Computed values

Q: What does r²SCAN give for Co₆CdCu₂Si₃ (space group Cmmm) (remark: doubtful: a missing or small moment may come from starting with too little spin, or none)?
A: The DOS within ~0.4 eV of EF is 0.643 states/eV per atom.

Task: estimate the HSEsol result for CrAu₅ (space group Pm).
Answer: DOS within ~0.4 eV of EF 0.251 states/eV per atom and maximum local spin moment 4.012 μ_B

Task: estimate the MS-B86bl result for Fe2AlB2 (space group Cmmm) (spins up-up-down).
Answer: DOS within ~0.4 eV of EF 0.383 states/eV per atom, spin polarisation near the Fermi level 13.87 % and maximum local spin moment 1.278 μ_B
In the lab, Fe2AlB2 (orthorhombic Fe2AlB2 type, Cmmm) shows an ordered moment of 1.4 μB (for Fe, neutron powder diffraction).

Q: What does GGA-PBEsol give for Pb₃GeSn₂ (space group P3m1)?
A: The DOS within ~0.4 eV of EF is 0.279 states/eV per atom.

Q: What does r²SCAN give for γ-brass Au₉In₄ (biaxially strained by +1.5% in the (001) plane)?
A: The DOS within ~0.4 eV of EF is 0.227 states/eV per atom, the E_strained − E_unstrained is 3.596 meV/atom and the average in-plane stress (tensile positive) is 1.775 GPa.

Q: What does GGA-PBEsol give for Ag4S3 (space group I41/amd)?
A: The DOS within ~0.4 eV of EF is 0.387 states/eV per atom.

Q: What does HSE give for Au₆In₅ (space group C2/m) (-1.5% [100] uniaxial strain)?
A: The DOS within ~0.4 eV of EF is 0.280 states/eV per atom, the E_strained − E_unstrained is 0.949 meV/atom and the uniaxial stress (tension positive) is -1.140 GPa.

Task: estimate the GGA-PBEsol result for Au₃Ga (space group R3).
Answer: DOS within ~0.4 eV of EF 0.237 states/eV per atom and energy per atom referenced to the Immm structure 22.31 meV/atom

Task: estimate the r²SCAN result for Nb₃Mo₂Ru (space group Cmmm) (biaxially strained by -1.5% in the (001) plane).
Answer: DOS within ~0.4 eV of EF 0.532 states/eV per atom, E_strained − E_unstrained 11.80 meV/atom and average in-plane stress (tensile positive) -7.439 GPa

Task: estimate the GGA-PBEsol result for Ba₃Au₂Zn₂P₄ (space group P3̄m1).
Answer: DOS within ~0.4 eV of EF 0.196 states/eV per atom

Task: estimate the r²SCAN result for AuAgSn4 (space group P4/mmm).
Answer: DOS within ~0.4 eV of EF 0.446 states/eV per atom

Task: estimate the LDA result for Ni₁₂AlP₃ (space group P4/mmm).
Answer: DOS within ~0.4 eV of EF 0.757 states/eV per atom

Task: estimate the r2SCAN+D3(BJ) result for TiPt₃S₃Te₄Se (space group Cm) (biaxially strained by +1.6% in the (100) plane).
Answer: DOS within ~0.4 eV of EF 0.271 states/eV per atom, E_strained − E_unstrained 4.772 meV/atom and average in-plane stress (tensile positive) 2.101 GPa

Q: What does GGA-PBEsol give for In₉SnBi₂ (space group P4/mmm) (biaxially strained by -0.5% in the (001) plane)?
A: The DOS within ~0.4 eV of EF is 0.498 states/eV per atom.

Q: What does GGA-PBEsol give for HfMo3Se2Te6 (space group P3m1) (+2.4% uniaxial strain along [0001], other dimensions held)?
A: The DOS within ~0.4 eV of EF is 0.237 states/eV per atom.

Task: estimate the GGA-PBEsol result for Zr₄Ir₄Si₃Ge (space group Pm).
Answer: DOS within ~0.4 eV of EF 0.536 states/eV per atom

Q: What does GGA-PBEsol give for Bi₄SiS₄ (space group Cc)?
A: The DOS within ~0.4 eV of EF is 0.373 states/eV per atom.

Task: estimate the r²SCAN result for Au₇Ag₂In₂ (space group Immm).
Answer: DOS within ~0.4 eV of EF 0.293 states/eV per atom

Task: estimate the r²SCAN result for Ru4Cu2NiAl7 (space group C2/m).
Answer: DOS within ~0.4 eV of EF 0.356 states/eV per atom

Q: What does LDA give for Zr₄In₂AlGa (space group Cmmm)?
A: The DOS within ~0.4 eV of EF is 0.700 states/eV per atom.

Task: estimate the GGA-PBEsol result for Pd3NiAu2 (space group P4/mmm) (no spin).
Answer: DOS within ~0.4 eV of EF 1.290 states/eV per atom and energy with respect to the ferromagnetically initialized state 106.3 meV per Ni atom

Q: What does HSE give for Nb₃Ru₅Ni₄ (space group Pmmm) (biaxially strained by -3% in the (100) plane)?
A: The DOS within ~0.4 eV of EF is 0.509 states/eV per atom, the E_strained − E_unstrained is 33.65 meV/atom and the average in-plane stress (tensile positive) is -14.46 GPa.

Task: estimate the r²SCAN result for Ta₂RhAuCo₂Cd₂ (space group P4̄m2).
Answer: DOS within ~0.4 eV of EF 0.468 states/eV per atom, spin polarisation near the Fermi level 7.98 % and maximum local spin moment 1.596 μ_B

Q: What does r²SCAN give for MnFe₄Pt₃Co₄ (space group Pmmm)?
A: The DOS within ~0.4 eV of EF is 0.688 states/eV per atom, the spin polarisation near the Fermi level is -56.48 %, the modulus of rigidity (Hill average) is 61.01 GPa, the polycrystalline Young's modulus (Hill) is 165.0 GPa, the maximum local spin moment is 3.843 μ_B and the Hill-averaged Poisson ratio is 0.352.

Q: What does GGA-PBEsol give for FePd4Zn (space group P4/mmm) (+1.2% shear strain between [110] and [001]) (remark: not the ground state)?
A: The DOS within ~0.4 eV of EF is 0.741 states/eV per atom, the maximum local spin moment is 3.076 μ_B, the E_strained − E_unstrained is 0.639 meV/atom and the shear stress is 1.214 GPa.

Q: What does BEEF-vdW give for LaInBi₂ (space group P6/mmm) (lattice parameters set to LaGaBi₂ values) (remark: doubtful)?
A: The DOS within ~0.4 eV of EF is 0.278 states/eV per atom.

Task: estimate the GGA-PBEsol result for HfZrTiNi₄As₃P (space group Pm) (remark: doubtful: the average over energy may be far from the value at the Fermi level itself, and can even change the other way).
Answer: DOS within ~0.4 eV of EF 0.411 states/eV per atom

Q: What does mBEEF give for Fe₃Pb (space group P4mm) (remark: not the ground state)?
A: The DOS within ~0.4 eV of EF is 0.808 states/eV per atom and the maximum local spin moment is 2.896 μ_B.

Task: estimate the r2SCAN+SOC result for Sr2PtAuAl12 (space group I4/mmm).
Answer: DOS within ~0.4 eV of EF 0.231 states/eV per atom

Q: What does GGA-PBEsol give for L10 NiFe (+3% [100] uniaxial strain) (remark: not the ground state)?
A: The DOS within ~0.4 eV of EF is 1.294 states/eV per atom, the maximum local spin moment is 2.413 μ_B, the E_strained − E_unstrained is 7.143 meV/atom and the uniaxial stress (tension positive) is 6.713 GPa.
In experiments on unstrained Fe0.5Ni0.5 (alloy, Fm-3m), the ordered moment is 2.6 μB (for Fe, neutron diffraction and magnetometry).

Task: estimate the GGA-PBEsol result for Mg₄NiPtS₈ (space group C2/m) (+1.6% [100] uniaxial strain) (remark: doubtful: the average over energy may be far from the value at the Fermi level itself, and can even change the other way).
Answer: DOS within ~0.4 eV of EF 0.346 states/eV per atom

Task: estimate the LDA result for W₂Pt₂S₆TeSe (space group Cm).
Answer: DOS within ~0.4 eV of EF 0.359 states/eV per atom